Sn5ZnO6 (Pm) | PBE+D3(BJ) (remark: without LO-TO splitting) | top zone-centre optical mode: 511 cm^-1
FeAl (Pm-3m), (110) surface, 10.2 Å film | optB86b-vdW | density of states N(E) averaged over approximately EF ± 0.2 eV: 1.051 states/eV per atom | spin polarisation near the Fermi level: -54.50 % | max. atomic spin moment ms: 1.913 Bohr magnetons
TaNi3 (Pmmn) | EAM (force field) | volume: 11.9 Å^3/atom [measured: volume = 12.34 Å³/atom (diffraction)]
ilmenite LiNbO3, (10-11) surface plane, 8.7 Å thick layer | HSE06@PBE | conduction band minimum below the vacuum level: 2.99 eV [measured: LiNbO3 (R3c): electron affinity = 1.5 eV]
FeB-type HfSi (Pnma) | r²SCAN | length of lattice vector a: 6.862 angstrom | unit-cell parameter b: 3.770 angstrom | c lattice constant: 5.221 angstrom | crystallographic density Dx: 10.16 g/cm³ | avg. NN distance rNN: 2.575 angstrom | minimum atomic pair distance r_min: 2.451 angstrom [measured: a = 6.889, b = 3.772, c = 5.223 Å (diffraction, on the paper's own axes), density = 10.27 g/cm³ (FeB type)]
Hg2PBr (R3m), two-dimensional crystal, 3 monolayers | DFT-LDA | density of states N(E) averaged over approximately EF ± 0.2 eV: 0.136 states/eV per atom
Sr4AlGa3Ge4 (P-6m2) | SevenNet-l3i5 (machine-learned potential) | max. Γ phonon freq. (computed cell): 316.2 cm^-1
VWSi4 (Cmmm), (010) surface, 3.9 Å film | GGA-PBEsol | workfunction: 4.40 eV
Ga2Te5 (I4/m), neutral Ga vacancy, 28-atom cell | MS2 | theoretical largest eigenvalue gap in the neighborhood of the Fermi level: 1.112 eV | theoretical E_LUMO − E_HOMO: 0.000 eV [measured: Ga2Te5 (I4/m): smallest direct gap = 1.36 eV (film, optical absorption corrected for scattering)]
CoNiSi4 (P4/mmm), neutral Co on the Ni site, simulation box of 24 atoms | GGA-PBEsol | density of states N(E) averaged over approximately EF ± 0.4 eV: 0.221 states/eV per atom
KInTe2 (I4/mcm), (101) surface plane, 5.7 Å thick layer | AM05 | theoretical bandgap: 1.92 eV
layered hexagonal AlN (P63/mmc), (11-20) surface plane, 9.9 Å thick layer | HSE | theoretical bandgap: 3.08 eV [measured: bulk AlN (adamantine, P63mc): band gap = 6.2 eV (300 K)]